BaPbF4 in #141 / HSE06 / computed band gap E_g 6.1 eV
Rb2CuSb in Cmcm / r2SCAN / computed band gap E_g 1.5 eV
FeBeB in #189 / r2SCAN / computed band gap E_g 0.0 eV
LiMgNi2B2 in #180, NSP calculation / r2SCAN / computed band gap E_g 0.0 eV
Tl2HgCl4 in P4/mmm / DD-RSH-CAM with spin-orbit coupling / computed band gap E_g 3.6 eV
KLiCd3S4 in #160 / HSEsol / computed band gap E_g 2.4 eV
hexagonal K3Bi in #194 / HSE06 / computed band gap E_g 0.5 eV
LiTl2InF6 in Fm-3m / HSE06 / computed band gap E_g 5.1 eV
LaZrPN4 in P21/m / r2SCAN / computed band gap E_g 1.6 eV
Ag4BaS3 in P4/mmm / HSE06 / computed band gap E_g 1.0 eV
elpasolite K2NaFeF6 / r2SCAN+U / computed band gap E_g 4.0 eV
NaPdZr2F11 in #12 / PBE / computed band gap E_g 1.5 eV
K2Nb2MoO9 in #6 / r2SCAN / computed band gap E_g 1.6 eV
huntite-type GdAl3(BO3)4 / PBE / computed band gap E_g 2.9 eV; vs experiment: optical gap = 7.08 eV (UV transmission cut-off edge)
Lu2MgTiO6 in #14 / HSE06 / computed band gap E_g 5.0 eV
LuSBr in #59 / HSE06 / computed band gap E_g 3.9 eV
Cr2PtZn in #123 / PBE / computed band gap E_g 0.0 eV
NaInTeSe in #24 / HSEsol / computed band gap E_g 2.2 eV
dyscrasite (Ag3Sb) in #25 / PBE / computed band gap E_g 0.0 eV; vs experiment: Ag3Sb (phase not stated): band gap = 0 eV (metallic, no gap)
GeP2 in #113 / GW (G₀W₀@r2SCAN) / computed band gap E_g 1.8 eV
Th3Ir3Pd2 in Cmcm / PBE / computed band gap E_g 0.0 eV
Si2NH7 in #4 / r2SCAN+D4 / computed band gap E_g 4.9 eV
Sr3Co3Te2O12 in #146 / r2SCAN+U / computed band gap E_g 2.2 eV
OsAsS in #43 / r2SCAN / computed band gap E_g 1.0 eV; vs experiment: OsAsS (P21/c): band gap = 1.3 eV (powder, 300 K, optical)